LuNi [Pnma] / r2SCAN+rVV10 / formation energy -0.45 eV/atom [lab value: formation enthalpy -94.59 kJ/mol (powder, high-temperature direct synthesis calorimetry)]
Ti3AuN [Pm-3m] / revTPSS / formation energy -1.07 eV/atom
SrNi7Al16O32 [C2] / r2SCAN+U / formation energy -2.78 eV/atom
LiAg4In3 [P-1] / DFT-r2SCAN / formation energy -0.12 eV/atom
CuV2Te4 [Fd-3m] / r2SCAN+rVV10 / formation energy -0.41 eV/atom
Mn(NO3)2 [Pa-3] / r2SCAN+U / formation energy -0.80 eV/atom [lab value: Mn(NO3)2 (orthorhombic): formation enthalpy -576.3 kJ/mol]
La3GaBr3 [Pm-3m] / r2SCAN+rVV10 / formation energy -1.61 eV/atom
Cu2MnSnTe4 [I-42m] / DFT-r2SCAN / formation energy -0.27 eV/atom
vacancy-ordered double perovskite Cs2ZrCl6 / r2SCAN+rVV10 / formation energy -2.40 eV/atom [lab value: formation enthalpy -1992 kJ/mol, or -2.294 eV/atom (298 K)]
Th3P2Te [P-3m1] / DFT-r2SCAN / formation energy -1.60 eV/atom
xilingolite (Pb3Bi2S6) / r2SCAN+rVV10 / formation energy -0.57 eV/atom
Bi2S [P-3m1] / r2SCAN+D4 / formation energy -0.21 eV/atom
Cu2HgSiTe3Se [Cm] / DFT-r2SCAN / formation energy -0.19 eV/atom
YPtP [P-6m2] / DFT-r2SCAN / formation energy -1.52 eV/atom
La3Sb2S [Fddd] / rev-vdW-DF2 / formation energy -1.58 eV/atom
ErAgTe2 [P3m1] / DFT-HSE06 / formation energy -1.09 eV/atom
Mn13Al4Ge2Sb2O28 [C2/m] / r2SCAN+U / formation energy -2.29 eV/atom
Sb3Te2S2 [C2/m] / r2SCAN+rVV10 / formation energy -0.09 eV/atom
MgAlSi [Pnma] / DFT-r2SCAN / formation energy -0.03 eV/atom
LiScCuAl [F-43m] / DFT-r2SCAN / formation energy -0.39 eV/atom
Ba5Cr5O14 [P-3m1] / DFT-r2SCAN / formation energy -2.71 eV/atom
Sc5PTe4 [R-3m] / r2SCAN+rVV10 / formation energy -1.40 eV/atom
Co2Ta4Se13 [C2/m] / r2SCAN+rVV10 / formation energy -0.68 eV/atom
YScO2 [R-3m] / DFT-PBEsol / formation energy -3.00 eV/atom
Ti3GeO8 [Cmmm] / DFT-HSE06 / formation energy -2.79 eV/atom
CaSb2F12 [P-1] / HSE06+D3 / formation energy -2.73 eV/atom
Ba3MgSi2O8 [P-3] / DFT-r2SCAN / formation energy -3.22 eV/atom
PbMg8Cd3S12 [P1] / r2SCANh / formation energy -1.35 eV/atom
Zr4RuPd [P4/mmm] / DFT-r2SCAN / formation energy -0.46 eV/atom
anticotunnite Li2O / DFT-r2SCAN / formation energy -1.89 eV/atom [lab value: Li2O (Fm-3m): formation enthalpy -598 kJ/mol (298 K, Kubaschewski thermochemical tables)]
MgTi4Co5 [P4/mmm] / DFT-r2SCAN / formation energy -0.32 eV/atom
Co2P5O16 [P2/c] / DFT-HSE06 / formation energy -1.92 eV/atom